Q: What does DFT (PBEsol) give for Mg3Si2GeSb6 (P31m)?
A: The E_f is 0.11 eV/atom.

Task: estimate the DFT (PBEsol) result for AgCu2In (F-43m) (at 2 GPa).
Answer: density of states within about 0.2 eV of the Fermi energy 0.264 states/eV per atom and average v_F 12.89 10⁵ m/s

Q: What does DFT-LDA give for KRbFBr (Pmmm) (at 2 GPa)?
A: The calculated band gap is 4.67 eV.

Task: estimate the DFT (PBEsol) result for Ba2CaTi3O9 (Amm2) (-1.5% isotropic strain within the (001) plane).
Answer: conduction-band effective mass 0.74 m₀

Q: What does DFT (PBE) give for Ba2SnTiO6 (P4/mmm) (-1.6% isotropic strain within the (001) plane)?
A: The cell volume per atom is 13.6 Å3/atom.

Q: What does r2SCAN meta-GGA give for Lu3ZrP4 (Pm-3m)?
A: The ρ is 7.615 g cm⁻³, the average distance from each atom to its closest neighbor is 2.722 angstrom, the a is 5.444 angstrom and the mean bond length between the P site and its 6 nearest neighbours is 2.722 angstrom.

Q: What does PBE+U give for Mn3Ag2GaO8 (P2/c)?
A: The E_f is -1.58 eV/atom.

Q: What does GFN1-xTB (tight binding) give for ZrSi5N8 (I-4) (+0.8% uniaxial strain along [100])?
A: The calculated band gap is 1.84 eV.

Q: What does r2SCAN meta-GGA give for half-Heusler TaFeSb (F-43m)?
A: The elastic stiffness c44 is 82.67 GPa, the Poisson's ratio (Hill) is 0.279, the longitudinal sound velocity v_l (polycrystalline) is 5.277 km/s, the transverse elastic wave velocity in the polycrystal is 2.921 km/s and the elastic-constant Debye temperature T_D is 374.9 K.

Q: What does revPBE give for NiCdGe8 (C222)?
A: The density of states within about 0.2 eV of the Fermi energy is 0.443 states/eV per atom.

Task: estimate the DFT-LDA result for Hg7S6Se (Imm2).
Answer: cell volume per atom 25.2 Å3/atom

Q: What does r2SCAN meta-GGA give for Ba2AuGaO4 (P4/mmm)?
A: The calculated band gap is 0.00 eV.

Task: estimate the SevenNet-l3i5 (machine-learned potential) result for zinc-blende Si0.5Sn0.5.
Answer: relative total energy (R-3m phase taken as zero) -23.86 meV atom⁻¹

Task: estimate the HSE06 hybrid DFT result for VTaO4 (P-4m2) (at 4.5 GPa).
Answer: maximum site-projected spin moment 1.876 Bohr magnetons

Q: What does DFT (PBEsol) give for α-Si3N4 (P31c) (remark: doubtful)?
A: The m_h* (harmonic average over directions) is 1.384 m₀.

Task: estimate the DFT (PBE) result for BaPbOS (R3m) (uniaxial strain ∥ [0001]: +1%).
Answer: calculated band gap 1.95 eV

Task: estimate the HSE06@PBE result for an atomically thin sheet of GaSbSeTe2.
Answer: calculated minimum direct band gap 1.360 eV

Task: estimate the DFT (PBE) result for ZrSiS (P4/nmm) (uniaxial strain ∥ [100]: +0.8%) (remark: without LO-TO splitting).
Answer: top zone-centre optical mode 336 1/cm
Experiment gives unstrained ZrSiS (tetragonal PbFCl-type, P4/nmm) a highest zone-centre phonon of 347 cm⁻¹ (single crystal, 300 K, Raman spectroscopy).

Q: What does r2SCAN meta-GGA give for Sc2InAlO6 (R3)?
A: The lowest Γ-point phonon frequency excluding acoustic modes (imaginary reported as negative) is 171.0 1/cm.

Task: estimate the SevenNet-l3i5 (machine-learned potential) result for PdNi (P-6m2) (+0.75% isotropic strain within the (10-10) plane).
Answer: cell volume per atom 13.5 Å3/atom

Task: estimate the DFT (PBE) result for Ti6NbN7 (R-3m) (uniaxial strain ∥ [0001]: -0.75%).
Answer: mean strain normal to the load axis 0.213 %

Task: estimate the mBJ result for Pb2InNbO6 (Amm2) (+2% (100) biaxial strain, out-of-plane dimension fixed).
Answer: conduction-band effective mass 0.92 m₀

Task: estimate the DFT (PBE) result for MnCuAg2 (P4/mmm) (remark: not the ground state).
Answer: ρ 8.800 g cm⁻³, average distance from each atom to its closest neighbor 2.737 angstrom, a 2.954 angstrom, c-axis lattice parameter 7.230 angstrom and mean bond length between the Ag site and its 12 nearest neighbours 2.826 angstrom

Task: estimate the DFT (PBE) result for HfNbMo2 (P2/m).
Answer: density of states within about 0.2 eV of the Fermi energy 1.039 states/eV per atom and average v_F 4.409 10⁵ m/s

Q: What does DFT (PBE) give for Ge4S2SeTe (I-4m2) (at 4 GPa)?
A: The a is 5.559 angstrom, the c-axis lattice parameter is 11.03 angstrom, the ρ is 5.470 g cm⁻³, the average distance from each atom to its closest neighbor is 2.672 angstrom, the shortest bond length from Se to its first coordination sphere is 2.784 angstrom and the longest Se–X distance (X = first-shell neighbor) is 2.843 angstrom.

Q: What does PBE+D3(BJ) give for InAu3O2 (R-3m)?
A: The calculated band gap is 0.00 eV.

Task: estimate the vdW-DF-cx result for ScY2AlN4 (Cmmm).
Answer: lowest Γ-point phonon frequency excluding acoustic modes (imaginary reported as negative) -206.2 1/cm

Task: estimate the r2SCAN meta-GGA result for A15 Nb3Ir.
Answer: cell volume per atom 17.0 Å3/atom
Experimentally, it has a volume of 16.92 Å³/atom (diffraction).

Q: What does PBE+D3(BJ) give for ordered MoS1.5Se0.5 (Pmm2)?
A: The calculated band gap is 0.75 eV.
Measurements on MoS1.5Se0.5 (alloy, P63/mmc) find an optical gap of 1.79 eV (1 layer, photoluminescence).

Q: What does SCAN give for WTiC2 (P-6m2) (remark: doubtful)?
A: The density of states within about 0.2 eV of the Fermi energy is 0.363 states/eV per atom.

Task: estimate the PET-OMat-S (machine-learned potential) result for MnGaGe (P4/nmm) (-0.5% isotropic strain within the (100) plane).
Answer: cell volume per atom 15.1 Å3/atom

Q: What does PET-OMAD-S (machine-learned potential) give for Tl2Ga2SeTe3 (Cmmm)?
A: The bulk modulus is 27 GPa.